Computed values

Calculations on CuSc3O6 [Cmmm] with r2SCAN yield a cell volume per atom of 11.4 Å3/atom.
Calculations on tungstenite (tungsten disulfide) [P6₃/mmc] with r²SCAN+rVV10 yield a cell volume per atom of 18.1 Å3/atom. Measurements on it find a volume of 17.68 Å³/atom (diffraction).
With r2SCAN, we obtain for Y₈MnFe₃Sc₃AlO₂₄ [Cc] a cell volume per atom of 11.5 Å3/atom.
Calculations on Na₂PtZrO₅ [Pnma] with r2SCAN yield a cell volume per atom of 12.1 Å3/atom.